crystal & space group & case & method & remark & calculated minimum direct band gap [eV] & expt. \\
\hline
Mg2SnO4 & Cmc21 & - & GW (G0W0 from HSE06) & - & 5.453 & - \\
C10H16N2O2 & P-1 & at 1.5 GPa & vdW-DF-cx & - & 2.785 & - \\
Sc$_2$GaN$_3$ & Cmcm, #63 & +3% biaxial strain in the (100) plane & DFT-HSE06 & - & 2.592 & - \\
CdSn$_2$Pb$_3$Te$_6$ & C2/m, #12 & at 1.5 GPa & DFT-HSE06 & - & 0.851 & - \\
CS$_{14}$ & R$\bar{3}$m, #166 & - & r2SCAN+D3(BJ) & - & 2.762 & - \\
C$_{26}$H$_8$Br$_2$F$_{14}$N$_2$O$_4$ & P$\bar{1}$, #2 & - & GW (G0W0 from PBEsol) & - & 3.521 & - \\
zinc-blende ZnSe & F$\bar{4}$3m, #216 & +3.6% shear strain between [110] and [001] & DFT-PBEsol & - & 1.127 & unstrained ZnSe (F-43m): band gap = 2.69 eV (bulk, UV-Vis absorption) \\
Cu$_2$CsP & I4$_1$/amd, #141 & - & AK13 & - & 2.143 & - \\
ZnLi$_2$Br$_2$I$_2$ & P1, #1 & +2% uniaxial strain along [010] & SG4 & - & 3.466 & - \\
AuAg$_2$I$_3$Br$_2$ & P$\bar{1}$, #2 & on the lattice of K2AuI3Br2 & BEEF-vdW & doubtful: the gap is so narrow that the bands may be crossed or inverted & 0.132 & - \\
rock-salt CaO & Fm-3m & +2.4% uniaxial strain along [110] & DFT-r2SCAN & - & 4.497 & unstrained CaO (NaCl structure, Fm-3m): smallest direct gap = 6.88 eV (2 K, at X) \\
TaYSr$_2$O$_6$ & P2$_1$/c, #14 & at 12 GPa & DFT-HSE06 & - & 5.663 & TaYSr2O6 (P21/c) at ambient pressure: band gap = 4.7 eV (powder, diffuse reflectance) \\